Q: What does rev-vdW-DF2 give for IrAsTe (space group Pmn21)?
A: The average volume per atom is 21 Å^3/atom.

Task: estimate the optPBE-vdW result for tantalum disulphide (space group R-3m, rhombohedral) (-2.4% axial strain in the [1-100] direction).
Answer: average volume per atom 20 Å^3/atom
When unstrained TaS2 (Fmm2) is measured, the volume is 35.06 Å³/atom (diffraction).

Task: estimate the HSE result for MnZr2Ta (space group Immm, orthorhombic).
Answer: average volume per atom 18 Å^3/atom

Task: estimate the r2SCAN50 result for SiGe3 (space group R3m, rhombohedral) (biaxially strained by -3% in the (0001) plane).
Answer: average volume per atom 20 Å^3/atom

Task: estimate the HSE result for In2Al4P3As3 (space group P3m1).
Answer: average volume per atom 23 Å^3/atom

Q: What does r²SCAN give for MnMgC2O6 (space group R-3, rhombohedral)?
A: The average volume per atom is 10 Å^3/atom.

Q: What does HSE give for HgBa2P2 (space group I4/mmm, tetragonal)?
A: The average volume per atom is 36 Å^3/atom.

Q: What does PET-MAD-S 1.6 (machine-learned potential) give for MgCa3N (space group Pm-3m, cubic)?
A: The average volume per atom is 25 Å^3/atom.

Task: estimate the rMS-RPBEl result for TeO3 (space group R-3c) (-1.6% biaxial strain in the (10-10) plane).
Answer: average volume per atom 12 Å^3/atom
In experiments on unstrained TeO3 (R-3c), the volume is 11.35 Å³/atom (diffraction).

Task: estimate the HSE result for In4BAs5 (space group I-4, tetragonal).
Answer: average volume per atom 25 Å^3/atom

Q: What does r2SCAN+SOC give for NbV2N (space group C2/m)?
A: The average volume per atom is 12 Å^3/atom.

Q: What does SCAN+rVV10 give for Cu3Au-type InPt3 (+2.25% axial strain in the [111] direction)?
A: The average volume per atom is 16 Å^3/atom.
In the lab, unstrained InPt3 (Pm-3m) shows a volume of 15.86 Å³/atom (diffraction).

Q: What does mBEEF give for Au4RbK5BrCl (space group Imm2, orthorhombic)?
A: The average volume per atom is 33 Å^3/atom.

Task: estimate the GAM result for MgCu2Se2 (space group P-3m1).
Answer: average volume per atom 19 Å^3/atom

Task: estimate the SevenNet-l3i5 (machine-learned potential) result for Ag2KPSe4 (space group I-42m, tetragonal).
Answer: average volume per atom 27 Å^3/atom

Q: What does r²SCAN give for cubic germanium(II) telluride (space group Fm-3m, cubic)?
A: The average volume per atom is 27 Å^3/atom.
As measured, it has a volume of 27.27 Å³/atom (diffraction).

Task: estimate the r²SCAN result for AlSiP (space group P3m1) (-3% biaxial strain in the (0001) plane).
Answer: average volume per atom 20 Å^3/atom

Task: estimate the PET-MAD-S 1.6 (machine-learned potential) result for InAl2P3 (space group P3m1) (-0.5% biaxial strain in the (0001) plane).
Answer: average volume per atom 22 Å^3/atom

Task: estimate the PET-OMat-S (machine-learned potential) result for AlTi2C (space group R-3m, rhombohedral) (biaxially strained by -1% in the (11-20) plane).
Answer: average volume per atom 14 Å^3/atom

Task: estimate the r²SCAN result for BiRhSe (space group P213, cubic).
Answer: average volume per atom 21 Å^3/atom

Q: What does B1WC give for Ag2MgGeSe4 (space group I-4, tetragonal) (-0.8% axial strain in the [100] direction)?
A: The average volume per atom is 25 Å^3/atom.

Task: estimate the PET-MAD-S 1.6 (machine-learned potential) result for Zr2HfY (space group Cmmm, orthorhombic).
Answer: average volume per atom 25 Å^3/atom

Q: What does vdW-DF3-opt1 give for AuPSeS (space group P1, triclinic)?
A: The average volume per atom is 22 Å^3/atom.

Task: estimate the PET-OMat-S (machine-learned potential) result for HgAgNaSiSeTe3 (space group P1, triclinic).
Answer: average volume per atom 33 Å^3/atom